ZrSeTe (P3m1), sheet, 3 layers by PBE+D3(BJ) → cleavage energy 0.52 J/m2
beta-SnF2 (P212121) by PET-OMat-S (machine-learned potential) → atomic volume 19.4 A^3/atom; vs experimental value: volume 18.11 Å³/atom (diffraction)
Ga2Te2Se (Cc, monoclinic) by r2SCAN+D4 (remark: doubtful: it includes the strain energy of another functional's geometry) → enthalpy of formation -0.48 eV per atom
Ge2BiSbTe5 (Cm, monoclinic), (010) facet, 6.1 Å thick film by DFT-r2SCAN (remark: doubtful: it includes the strain energy of another functional's geometry) → specific surface energy 0.11 J/m2